First-principles data

crystal & symmetry & system & observed & functional & remark & cell volume per atom [Å^3/atom] \\
\hline
Ti4ZnRh & P4/nmm & +1.5% uniaxial strain along [110] & - & r²SCAN & - & 15.8 \\
C$_{8}$H$_{6}$N$_{2}$O$_{2}$S$_{4}$ & No. 2 & - & volume = 12.81 Å³/atom (298 K, diffraction) & HSE06+D3 & - & 12.8 \\
Ni$_{6}$CoW & No. 69 & - & - & r²SCAN & doubtful & 11.1 \\
CoMo$_{5}$Ti$_{2}$ & No. 47 & - & - & EAM (force field) & - & 15.7 \\
Nb$_{2}$TiHfSi$_{4}$ & No. 47 & - & - & MACE-MPA-0 (machine-learned potential) & - & 15.9 \\
MgNiPtTi & No. 216 & - & - & BEEF-vdW & - & 15.0 \\
ScTi2AlO6 & R3 & - & - & r²SCAN & - & 10.4 \\
AgTi$_{2}$ & No. 139 & -0.75% uniaxial deformation along [100] & - & SevenNet-l3i5 (machine-learned potential) & - & 17.4 \\